DFT results

With r2SCAN+rVV10, we obtain for Al1 Ga1 Se3 [#8] a magnetic moment of 0.00 Bohr magnetons per atom. With HSE06, we obtain for Cd1 Mg1 Te4 Zn2 [#160] (carriers: both) a HSE06 electron effective mass along the lightest direction of 0.12 mₑ, a HSE06 conduction-band effective mass in the heavy-mass direction of 0.17 mₑ, an assured m*_DOS,e (HSE06) of 0.13 mₑ, a HSE06 conduction-band complexity factor of 0.9, an assured Nv*K* for electrons (HSE06) of 0.9 and a smallest HSE06 direct gap between the first and second conduction bands near the band edge of 0.60 eV. Calculations on Al2 Be1 N4 Si1 [#82] with DD-RSH-CAM yield a computed bandgap energy of 5.66 eV. Calculations on Li7I6Br [R3] (temperature: 300) with Boltzmann equation in the hybrid HSE06 yield a mode-averaged phonon linewidth normalized by frequency at 300 K with the HSE06 hybrid functional of 5.2 %. Calculations on Li3 Ni1 S8 [#148] with r2SCAN, from the optical spectrum yield an intraband plasma energy ħω_p of 2.73 eV. Calculations on F13 H8 K6 Mg7 Na1 [#25] with r2SCAN yield an electron effective mass in the lightest direction of 0.53 mₑ, a CB to CB+1 separation ΔE at the CBM k-point of 0.45 eV, a minimum energy separation to the next conduction band for states near the CBM of 0.45 eV, a magnitude of the exchange splitting of the conduction band edge of 0.00 eV, an effective hole mass mh* along the direction of smallest mass of 0.86 mₑ and a separation ΔE between the top valence band and the next lower band at the hole band edge of 1.81 eV. With r2SCAN, we obtain for AgPtAl2O4 [P2/m] a second-highest principal plasma energy divided by the highest of 0.84, a solar-weighted absorptance of a planar surface of 67 %, a T_vis (daylight, 10 nm thick film) of 78 %, a −Re(ε)/Im(ε) at a wavelength of 633 nm of 0.00, a reflectance R at λ = 633 nm of 33 % and a reflectance contrast between polarisations at 633 nm of 47 points. Calculations on Mo3 Ni1 Sc2 [#166] with r2SCAN yield a ρ of 7.12 g/cc, a crystal binding energy relative to isolated atoms of 5.01 eV atom⁻¹ and a DOS at the Fermi level of 0.774 per eV per atom. Calculations on α-TiO [C2/m] with r2SCAN (remark: the magnetic order is undecided) yield a magnetic moment of 0.00 Bohr magnetons per atom. Calculations on Al1 La1 O5 Sr2 [#14] with HSE06 yield a formation energy of -3.14 eV atom⁻¹. With HSE06, we obtain for BaZn(O2)2 [F222] a static εr of 16.5. With r2SCANh, we obtain for O3 Sr1 Te1 [#58] a computed Eg^dir of 4.42 eV, a ρ of 4.46 g/cc and a signed distance to the hull of all other phases (positive above) of 26 meV atom⁻¹. When O3 Sr1 Te1 (phase not stated) is measured, the density is 4.82 g/cm³. Calculations on a (331)-oriented surface of Lu1 Ni1 Rh1 Y1 [#216] (spin-paired calculation) with r2SCAN yield a surface formation energy of 1.40 J/m^2. Calculations on a (21-31)-oriented surface of F3 Fr1 Pb1 [#160] with r2SCAN+rVV10 yield a surface formation energy of 0.26 J/m^2. With r2SCAN+U, we obtain for LiFeO2 [Pna21] a compression modulus of 88 GPa. When LiFeO2 (disordered rock salt, Fm-3m) is measured, the bulk modulus is 152.8 GPa (300 K, synchrotron powder XRD). Calculations on Mg3NbN3F [R3m] with r2SCAN yield an avg. imaginary dielectric constant from band-to-band transitions (800–2500 nm) of 1.1, a ⟨σ_abs⟩/V over the 700–1350 nm band for a small sphere in H₂O of 16.6 μm² per μm³ and a ⟨σ_abs⟩/V over the 400–700 nm band for a small sphere in H₂O of 10.5 μm² per μm³.